Simulation summary

Within PET-OMat-S (machine-learned potential), MnPtTeSe (Pma2) (2/2 superlattice) is found to have a volume of 20.6 Å³ per atom.
the manganese cobalt arsenide MnCoAs4 (P2/m) was studied in DFT-LDA, where its calculated band gap equals 0.00 eV.
A nanosheet of cadmium bromide CdBr2 was studied in PBE+D3(BJ), where its ionization potential equals 7.20 eV.
Within PBE+D4, the Mg-Li-Au compound Mg2LiAu (Fm-3m) (1/1 superlattice) is found to have a volume of 17.3 Å³ per atom.
the tantalum niobium antimonide TaNbSb4 (P2/m) (1/1 superlattice) was studied in DFT (PBEsol), where its density equals 9.503 g/cm³, its mean distance to the nearest neighbour equals 2.840 Å, its lattice constant a equals 8.297 Å, its lattice constant b equals 3.628 Å, its lattice constant c equals 9.376 Å and its β of the conventional cell equals 109.6 °.
TaWCN (Pmm2) was studied in SCAN, where its density of states within about 0.4 eV of the Fermi level equals 0.103 states/eV per atom.
TaNbCN (P3m1) (2 + 2 superlattice) was studied in rSCAN, where its formation energy equals -0.86 eV per atom.
Within PBE+D3(BJ), a sheet of PtSSe (two layers, parallel, Se over Se) is found to have a lattice constant a of 3.644 Å, a mean distance to the nearest neighbour of 2.445 Å, a height between the outermost atoms of 7.412 Å and a spacing of the two layers' centres of 4.866 Å.
Within SCAN, the tantalum titanium niobium carbide TaTiNb2C2 (P3m1) (1/1 superlattice) is found to have a volume of 13.7 Å³ per atom.
ZnPb4 (Ccce) was studied in PET-OMAD-S (machine-learned potential), where its formation energy equals 0.08 eV per atom.
A nanosheet of PtClBr (2L, θ = 180°, Br atop Pt) was studied in DFT-LDA (remark: doubtful), where its work function equals 5.51 eV.
In the lab, CuInS2 (I-42d) shows a volume of 21.04 Å³/atom (diffraction). CuAu-ordered CuInS2 (P-4m2) was studied in MACE-MPA-0+D3(BJ) (machine-learned potential), where its volume equals 21.1 Å³ per atom.